Computed values

Calculations on WP [I4$_1$md] (+1% [100] uniaxial strain) with PBEsol yield a c of 11.07 angstrom, a crystal density of 12.43 g/cm^3, a nearest-neighbor distance averaged over all atoms of 2.452 angstrom, a shortest W nearest-neighbour distance of 2.451 angstrom, a first-shell W bond distance (max.) of 2.462 angstrom and a mean lateral strain ε$_{lat}$ of -0.339 %. As measured, unstrained WP (MnP type, Pnma) has a density of 12.06 g/cm³ (direct density measurement). Calculations on SiC2 [P-3m1] (+1% biaxial strain in the (0001) plane) with PET-OMAD-S (machine-learned potential) yield an average volume per atom of 9.2 A^3/atom. With PBE, we obtain for a sheet of PbPS3 a nearest-neighbor distance averaged over all atoms of 2.243 angstrom, a vertical distance between the top and bottom atoms of 3.424 angstrom, a lattice constant a of 6.726 angstrom and a Pb-site bond length averaged over the 6 nearest neighbours of 3.031 angstrom. With PBEsol, we obtain for monoclinic ZrO$_2$ ((001) plane strained biaxially by -1.5%) a lattice constant a of 5.051 angstrom, a lattice parameter b of 5.134 angstrom, a c of 5.371 angstrom, a crystal density of 5.950 g/cm^3, a nearest-neighbor distance averaged over all atoms of 2.059 angstrom and a shortest Zr nearest-neighbour distance of 2.023 angstrom. Measurements on ZrO2 (P21/c) find a = 5.148, b = 5.203, c = 5.316 Å (on the paper's own axes). Measurements on unstrained ZrO2 (baddeleyite, P21/c) find a density of 5.7 g/cm³ (specific gravity). Calculations on MgCu2-type Zn$_2$Zr with PBEsol yield an average volume per atom of 16.1 A^3/atom. As measured, it has a volume of 16.86 Å³/atom (diffraction). Calculations on ReTeMoO$_9$ [Amm2] (same cell size and shape as CrTeMoO$_9$) with PBE (remark: doubtful) yield a density of states within about 0.4 eV of the Fermi energy of 0.186 states/eV per atom. With LDA, we obtain for BaI$_2$ [P$\bar{3}$m1] an average volume per atom of 47.3 A^3/atom. Experiment gives BaI2 (Pnma) a volume of 42.18 Å³/atom (diffraction). Calculations on MnCrO$_4$ [Cmmm] with PBE yield a density of states within about 0.2 eV of the Fermi energy of 0.304 states/eV per atom, a spin polarization near E$_F$ of -77.90 % and a largest local spin magnetic moment μ$_{spin}$ of 2.206 Bohr magnetons. Calculations on Al$_2$Cu$_3$Ni$_3$ [R$\bar{3}$m] (same cell size and shape as Ni$_3$Cu$_3$Sn$_2$) with PBE yield a calculated band gap E$_g$ of 0.00 eV. Calculations on ZrTiNbN3 [P3m1] with rSCAN yield a density of states within about 0.2 eV of the Fermi energy of 0.387 states/eV per atom. Calculations on PbMn$_6$GeC$_2$ [P4/mmm] with LDA yield a calculated band gap E$_g$ of 0.00 eV. With PBE+D3, we obtain for Sr$_2$BaSb$_2$ [Cmc2$_1$] (remark: doubtful: it relaxed to a cell whose proportions differ from the given one's by over 8%) an electron effective mass m* of 0.25 mₑ. With PBE, we obtain for V$_3$Sb$_2$ [R$\bar{3}$m] ((0001) plane strained biaxially by -1%) a calculated band gap E$_g$ of 0.00 eV. Experiment gives unstrained V3Sb2 (R-3m) a band gap of 0 eV (a metal, no gap). With PBE, we obtain for ordered Mg$_{0.25}$Cd$_{0.25}$Zn$_{0.5}$O [Cm] a lattice constant a of 12.27 angstrom, a lattice parameter b of 3.372 angstrom, a c of 5.837 angstrom, a crystal density of 5.145 g/cm^3, a nearest-neighbor distance averaged over all atoms of 2.020 angstrom and a conventional unit-cell parameter β of 117.6 °. Calculations on H4NF [P63mc] (+2.25% shear strain between [1-100] and [0001]) with PBE yield a wavenumber of the lowest-lying optical phonon at the Brillouin zone centre (negative if imaginary) of 61.26 cm^-1, an average electronic part of the relative permittivity of 1.779 and an isotropically averaged refractive index n(λ → ∞) of 1.334. As measured, unstrained H4NF (solid, P63mc) has a refractive index of 1.312 (long-wavelength limit, n infinity). With PET-OMat-S (machine-learned potential), we obtain for YCd [Pm-3m] (on the lattice of YZn) (remark: without LO-TO splitting) a top zone-centre optical mode of 156 cm^-1. With PBE+U, we obtain for V$_2$CuLi$_3$O$_6$ [C2/m] a lattice constant a of 5.093 angstrom, a lattice parameter b of 9.076 angstrom, a c of 5.102 angstrom and a conventional unit-cell parameter β of 105.6 °. With r²SCAN, we obtain for PbSiCSn [Cm] a density of states within about 0.4 eV of the Fermi energy of 0.312 states/eV per atom. Calculations on CdI2-type MgI$_2$ [P$\bar{3}$m1] ((0001) plane strained biaxially by +2.4%) with GW (G0W0 from PBE) yield a calculated lowest direct bandgap of 4.939 eV. Calculations on GaB$_2$N$_2$P [P3m1] with PBEsol yield an electron effective mass m* of 0.42 mₑ. With PBE+D3(BJ), we obtain for Bi$_2$Te$_2$Se [R3m] (-0.8% [1$\bar{1}$00] uniaxial strain) an electron effective mass m* of 0.10 mₑ. Calculations on GaScO$_3$ [P6$_3$/mmc] with HSE06 yield a calculated band gap E$_g$ of 4.72 eV. With HSE06@PBE, we obtain for ordered In$_{0.25}$Ga$_{0.5}$Al$_{0.25}$Sb [Pmm2] (biaxially strained by -2.25% in the (100) plane, cell otherwise fixed) a calculated band gap E$_g$ of 0.93 eV. Calculations on TiHfLaKO$_6$ [F$\bar{4}$3m] (at 4 GPa) with r²SCAN (remark: doubtful) yield an electron effective mass m* of 0.65 mₑ.